Within GFN1-xTB (tight binding), SiC (space group P2_1) is found to have an average volume per atom of 11.6 Å³ per atom. When SiC (R3m) is measured, the volume is 10.33 Å³/atom (diffraction). A (010)-oriented surface of Sn3GeSi2 (space group Imm2) (6.5 Å thick hydrogen-passivated film) was studied in DFT-PBE, where its conduction band minimum below the vacuum level equals 3.98 eV. HgTe (space group F-43m) was studied in DFT-PBEsol, where its polycrystalline shear modulus in the Voigt-Reuss-Hill approximation equals 14.08 GPa, its E_Hill equals 38.01 GPa, its C11 equals 52.56 GPa, its C12 equals 36.79 GPa, its C44 equals 20.76 GPa and its Voigt-Reuss-Hill Poisson ratio ν_VRH equals 0.349. In experiments on it, the shear modulus is 14.6 GPa (290 K, Hill average from single-crystal stiffnesses), the Young's modulus is 39.4 GPa (290 K, Hill average from single-crystal stiffnesses), the C11 is 53.6 GPa (zinc blende, 300 K), the C12 is 36.6 GPa (zinc blende, 300 K), the C44 is 21.1 GPa (single crystal) and the Poisson's ratio is 0.344 (isotropic average of measured elastic constants). Within MACE-MPA-0 (machine-learned potential), In5GaSbPAs4 (space group Pm) is found to have a compression modulus of 50 GPa. ordered In0.75Ga0.25Sb (space group P-43m) was studied in DFT-PBEsol, where its enthalpy of mixing ΔH_mix from the F-43m end members InSb and GaSb equals 10.11 meV atom⁻¹. Within PET-OMat-S (machine-learned potential), MnS (space group Fm-3m) is found to have an average volume per atom of 15.4 Å³ per atom. In the lab, MnS (F-43m) shows a volume of 21.95 Å³/atom (diffraction). NaBaGa3P4 (space group P-43m) was studied in rSCAN, where its calculated bandgap equals 0.00 eV. F replacing O (F_O) (next to 1 Sn and 1 Ti) in Ba2TiSnO6 (space group Amm2) (F doping level: 16.7%) was studied in DFT-PBEsol (remark: doubtful), where its calculated widest DOS gap near the Fermi level E_F equals 0.890 eV. Sc9B3In2Sn (space group P-3m1) was studied in SevenNet-0 (machine-learned potential), where its heat of formation equals -0.52 eV/atom. Within MACE-MPA-0 (machine-learned potential), IrCu (space group P-6m2) is found to have a heat of formation of 0.10 eV/atom. In2PN (space group P-4m2) was studied in AM05 (remark: doubtful), where its polycrystalline shear modulus in the Voigt-Reuss-Hill approximation equals 35.42 GPa, its E_Hill equals 93.25 GPa, its Voigt-Reuss-Hill Poisson ratio ν_VRH equals 0.316, its aggregate compressional wave velocity V_P equals 4.872 km/s, its aggregate shear-wave velocity V_S equals 2.525 km/s and its elastic Debye temperature θ_D equals 307.3 K. A thin (110)-oriented layer of AlAs (approx. thickness 8 Å, Sb instead of the outermost As) was studied in DFT-PBEsol, where its IP equals 4.76 eV. Within PET-OMat-S (machine-learned potential), a (110)-oriented surface of MnAuZn2 (space group P4/mmm) (d_slab = 5.9 Å) is found to have a surface energy σ of 1.08 J/m2. Within PBE+D3, the (11-20) surface of In3PSb2 (space group P3m1) (9.1 Å film) (remark: doubtful: it includes the strain energy of another functional's geometry) is found to have a surface energy σ of 0.48 J/m2. Within HSE06@PBE, a (001)-oriented surface of Na3AsS4 (space group P-42_1c) (d_slab = 10.8 Å) is found to have a calculated bandgap of 2.92 eV. As replacing S (As_S) (next to 2 Ta and 1 W) in TaW2MoS8 (space group Pmm2) (substituted fraction x = 1/16) was studied in GFN1-xTB (tight binding), where its D(E) averaged from about 0.4 eV below to about 0.4 eV above E_F equals 0.272 states/eV per atom.